Os1 Ru1 Zr8 (#2), +0.8% uniaxial strain along [001] / HSE06 / computed band gap: 0.00 eV
Ca1 In4 Ti2 (#139) / rev-vdW-DF2 / computed band gap: 0.00 eV
P (#166), +1.2% uniaxial strain along [0001] / PBE0 / computed band gap: 4.42 eV [measured: unstrained P (black, Cmce): band gap = 0.31 eV (electrical and photoconductivity measurements)]
Al1 Co1 Mo1 Ru1 (#47) / HSEsol / computed band gap: 0.00 eV
KInP2S7 (C2) / LDA / computed band gap: 1.97 eV
Pd3 Se4 (#227), on the lattice of Mn3Se4 / r2SCAN / computed band gap: 0.00 eV
Hf2 Rh3 Ru1 Zr2 (#1) / HSE06 / computed band gap: 0.00 eV
monoclinic LaNbO₄ / PBEsol / computed band gap: 3.62 eV [measured: band gap = 4.35 eV (monoclinic fergusonite, powder, UV-vis diffuse reflectance)]
Nb5 Ta1 (#189), on the lattice of Hf5Ta / HSE12s+SOC / computed band gap: 0.00 eV
Al4 Co1 Cu2 (#12), +3% biaxial strain in the (001) plane / HSE06 / computed band gap: 0.00 eV
ordered WTe₁.₇₅S₀.₂₅ (#6), -1.5% biaxial strain in the (001) plane / optB88-vdW / computed band gap: 0.00 eV
Bi2 Ga3 P1 (#123) / HSE06 / computed band gap: 0.00 eV
Ag2 Bi2 O2 S1 Se1 (#99) / LDA / computed band gap: 0.31 eV
C₆H₁₁NO₂ (#33) / HSE06+D3 / computed band gap: 6.61 eV
Hg2 S1 Sn2 Te3 (#47) / HSE06 / computed band gap: 0.00 eV
Na1 Ru1 S2 (#164) / r2SCAN / computed band gap: 0.00 eV
Bi2 Ga2 S5 (#164) / HSE06 (remark: doubtful) / computed band gap: 0.31 eV
In1 O3 P1 (#62) / mBJ / computed band gap: 3.31 eV
AuAlSTe (I212121) / r2SCAN0 / computed band gap: 2.01 eV
CO2 (Pbcn) / GW (G0W0@HSE06) / computed band gap: 10.88 eV
Ag2 O3 Si1 (#19), +1.6% uniaxial strain along [010], other dimensions held / HSE06 / computed band gap: 2.09 eV
CdSnO2 (Imma) / HSEsol / computed band gap: 1.29 eV
O12 Sc6 W1 (#148), at 1.5 GPa / AK13 / computed band gap: 3.52 eV
Br2 Li4 O1 (#139), +2% biaxial strain in the (110) plane, other dimensions held / r2SCAN-L / computed band gap: 4.93 eV
VNi6Si (P4/mmm), +0.8% uniaxial strain along [100] / PBEsol / computed band gap: 0.00 eV
CdSnP2 (P-4m2) / HSE06 / computed band gap: 0.74 eV [measured: CdSnP2 (chalcopyrite, I-42d): band gap = 1.17 eV (direct, lowest interband transition A)]
Ga4 O8 Ti1 (#12), at 4 GPa / GLLB-SC / computed band gap: 4.88 eV
Ta3Ti2W3 (Immm), -1.6% uniaxial strain along [001] / HISS / computed band gap: 0.00 eV
As1 Ge1 P1 Sn1 Zn1 (#1), -1% biaxial strain in the (001) plane / HSE06 / computed band gap: 0.34 eV
As1 Mg1 P1 Si1 (#9), P1 order with 67% unlike pairs / PBEsol / computed band gap: 1.07 eV
CH2As4 (P1) / HSE12s / computed band gap: 1.40 eV
Nb1 O1 (#119) / r2SCAN+SOC / computed band gap: 0.00 eV [measured: Nb1 O1 (NaCl type, Pm-3m): band gap = 0 eV (a metal, no gap)]